DFT results

Zr5Mo2 (No. 139) was studied in PET-OMat-S (machine-learned potential), where its V/N equals 20.8 Å3/atom.
C12O12Ru4S4 (No. 217) (1.5 GPa) was studied in rVV10, where its V/N equals 14.9 Å3/atom.
Within r2SCAN meta-GGA, La2Pt2O7 (No. 227) is found to have a V/N of 13.3 Å3/atom.
H8N2ClF (F-43m) (at 5 GPa) was studied in MS2, where its V/N equals 7.0 Å3/atom.
Within HSE06 hybrid DFT, beta-BeO (uniaxially strained by -2% along [100]) is found to have a V/N of 7.0 Å3/atom. Experiment gives unstrained BeO (P42/mnm) a volume of 6.97 Å³/atom (diffraction).
ordered ZrTa2MoSi1.5Ge0.5 (No. 5) was studied in r2SCAN meta-GGA, where its V/N equals 16.6 Å3/atom.
Within SevenNet-l3i5 (machine-learned potential), Nb5Cu (P4/mmm) is found to have a V/N of 17.4 Å3/atom.
Be2Zn3Se2Te3 (No. 160) was studied in DFT (PBEsol), where its V/N equals 23.5 Å3/atom.
Within rev-vdW-DF2, HfZrSe2Te2 (P-3m1) (+0.5% biaxial strain in the (0001) plane) is found to have a V/N of 27.8 Å3/atom.
Within DFT-LDA, cubic antiperovskite Ca3SnO (0.5 GPa) is found to have a V/N of 20.6 Å3/atom. Experimentally, Ca3SnO (Pm-3m) at ambient pressure has a volume of 22.59 Å³/atom (diffraction).
C10H6Se2 (P-1) was studied in HSE06+D3, where its V/N equals 12.2 Å3/atom. As measured, it has a volume of 12.25 Å³/atom (298 K, diffraction).
Co3Ni4 (No. 139) was studied in PET-OMat-S (machine-learned potential), where its V/N equals 10.8 Å3/atom.
Within DFT (PBEsol), Ni3Ag2In (No. 5) (10 GPa) is found to have a V/N of 13.2 Å3/atom.
Within DFT (PBEsol), ZnGeO3 ilmenite (ε_biax = -2.25% in the (11-20) plane) is found to have a V/N of 9.7 Å3/atom.
Co3NiAl2 (No. 8) was studied in HISS (remark: doubtful), where its V/N equals 12.6 Å3/atom.
Nb4Ga3 (I4/mmm) was studied in DFT (PBEsol), where its V/N equals 16.7 Å3/atom.
Within r2SCAN+D3(BJ), BaPbCl (No. 166) is found to have a V/N of 34.8 Å3/atom.
Within rev-vdW-DF2, GeAsSe (No. 52) is found to have a V/N of 25.8 Å3/atom. When it is measured, the volume is 24.94 Å³/atom (diffraction).
Within PET-OMat-S (machine-learned potential), Mg2GdPt9 (No. 166) is found to have a V/N of 18.0 Å3/atom.
Within r2SCAN+rVV10, SnO (I4/m) is found to have a V/N of 21.3 Å3/atom. As measured, SnO (P4/nmm) has a volume of 17.46 Å³/atom (diffraction).
ScCuP2Se6 (No. 163) was studied in r2SCAN+D3(BJ), where its V/N equals 23.0 Å3/atom.
Within SevenNet-l3i5 (machine-learned potential), Zr4C2SO (No. 166) is found to have a V/N of 14.3 Å3/atom.
Within HSE06 hybrid DFT, AgCu2 (No. 63) is found to have a V/N of 14.0 Å3/atom.
Na2LiSbS4 (No. 82) was studied in DFT-LDA, where its V/N equals 22.3 Å3/atom.
Pb6STe5 (No. 12) (ε_biax = +2% in the (010) plane) was studied in PET-OMat-S (machine-learned potential), where its V/N equals 34.7 Å3/atom.
Co3Ga2 (No. 123) was studied in r2SCAN meta-GGA (remark: doubtful), where its V/N equals 11.6 Å3/atom.
SnS (No. 187) was studied in DFT-LDA, where its V/N equals 22.4 Å3/atom. Measurements on SnS (Pnma) find a volume of 24.31 Å³/atom (diffraction).
Within HSE06 hybrid DFT, LiGaCl4 (I-4) (at 2 GPa) is found to have a V/N of 23.6 Å3/atom.
Within GAM, BaLuP2O8 (P-3m1) is found to have a V/N of 16.3 Å3/atom.
Au4MnTe4 (No. 121) was studied in r2SCAN meta-GGA, where its V/N equals 27.6 Å3/atom.
Within SevenNet-l3i5 (machine-learned potential), V5RuFe4 (No. 123) is found to have a V/N of 12.3 Å3/atom.
Within MEAM (force field), A15 V3Co (uniaxially strained by -1% along [001]) is found to have a V/N of 12.9 Å3/atom.